Computed values

formula	symmetry	system	functional	remark	result	lab value
CdZnS2	P3m1	neutral S vacancy (next to 3 Cd and 1 Zn), 36-atom cell, from the pure elements	GGA-PBEsol	doubtful: it includes the strain energy of another functional's geometry	formation energy E_f 2.37 eV	-
CaAgAs	P-62m, hexagonal	-	GGA-PBEsol	-	mean atomic volume 20.6 Å3/atom	volume 21.32 Å³/atom (diffraction)
Mg4CdS5	I-4m2	(100) surface, 6.0 Å film	PET-OMAD-S+D3(BJ) (machine-learned potential)	-	E_surf 0.82 J m-2	-
Sc2AlN3	Cmcm	(001) surface, 6.5 Å film	LAK	doubtful: it includes the strain energy of another functional's geometry	E_surf 1.04 J m-2	-
MoN	P63/mmc	O substituting for N, 1 in 16	r²SCAN	-	substitution energy E_sub -0.53 eV	-
PbZrS2F2	P4mm	sheet, 1 layer	HSE06@PBE	doubtful	ionisation energy 7.21 eV	-
wurtzite CdSe	P63mc, hexagonal	(10-10) surface, 14.9 Å film	GGA-PBEsol	-	E_surf 0.30 J m-2	-
HfZrO4	Pmmn	(100) surface, 5.4 Å film	GGA-PBE	doubtful: it includes the strain energy of another functional's geometry	E_surf 1.76 J m-2	-